DFT results

At the PET-OMAD-S (machine-learned potential) level, AlBSb₂ (space group C2/m, monoclinic) (remark: doubtful: it includes the strain energy of another functional's geometry) shows a formation energy per atom of 0.35 eV per atom.
At the PBEsol level, SiP₂O₇ (space group P6₃/m, hexagonal) ((0001) in-plane biaxial strain of +3%) (remark: without LO-TO splitting) shows a top zone-centre optical mode of 1253 cm⁻¹. Experimentally, unstrained SiP2O7 (cubic, Pa-3) has a highest zone-centre phonon of 1234 cm⁻¹ (polycrystal, Ag mode, Raman spectroscopy).
According to PBEsol, Ag₅NiSn₂ (space group Pm, monoclinic) has a formation energy per atom of -0.01 eV per atom.
At the RPBE level, MoSi2-type Hf₂Cu (space group I4/mmm, tetragonal) (under uniaxial strain of +2.4% in the [001] direction) shows a density of states within about 0.2 eV of the Fermi energy of 0.488 states/eV per atom and an average vF of 4.117 10⁵ m/s.
According to PBE, V₂AgO₄ (space group I4₁/amd, tetragonal) (non-spin-polarized) has a volume of 11.5 Å^3/atom.
According to rVV10, Cd3NiO4 (space group I4mm) (remark: doubtful) has a density of states within about 0.2 eV of the Fermi energy of 0.106 states/eV per atom.
According to rev-vdW-DF2, PbGeBiAs (space group R3m) (-1.5% biaxial strain in the (10-10) plane) has a lattice parameter c of 29.43 Å, a mass per unit volume of 8.233 g/cm³, an average nearest-neighbour interatomic distance of 2.656 Å, a minimum first-shell coordination distance d_min of Ge of 2.436 Å, a maximum first-shell Ge–neighbour separation r_max of 2.448 Å and a strain perpendicular to the (10-10) plane of 0.963 %.
At the PBE+U level, GeFe2O4 (space group I41/amd) shows a volume of 11.1 Å^3/atom. As measured, GeFe2O4 (Fd-3m) has a volume of 10.63 Å³/atom (diffraction).
At the optB88-vdW level, Zr₂FePt₃ (space group R-3m, rhombohedral) (remark: doubtful) shows a density of states within about 0.2 eV of the Fermi energy of 1.319 states/eV per atom.
At the LDA level, In₂GeSiO₇ (space group Cm, monoclinic) shows a volume of 12.1 Å^3/atom.
At the PBE+D3(BJ) level, WMo2TiSe8 (space group P-6m2) shows a formation energy per atom of -0.72 eV per atom.
According to PBEsol, MgNi₃O₄ (space group R-3m, rhombohedral) (at a pressure of 1.5 GPa) has a net magnetic moment μ of 0.00 μB per atom.
According to LDA, In₄S₅Se (space group C2, monoclinic) has a θD from elastic constants of 257.5 K.
At the LDA+SOC level, InGa3Se3S (space group P3m1) (at 4 GPa) shows a calculated energy gap of 0.55 eV.
According to optB88-vdW, CrVS₂Se₂ (space group P3m1, trigonal) has a density of states within about 0.2 eV of the Fermi energy of 0.262 states/eV per atom, a DOS spin polarization near EF of -35.99 % and a maximum site-projected spin moment of 0.942 μ_B.
According to LAK, Th₃B₂C₃ (space group P2/m, monoclinic) (under uniaxial strain of +2% in the [001] direction) has a density of states within about 0.2 eV of the Fermi energy of 0.288 states/eV per atom.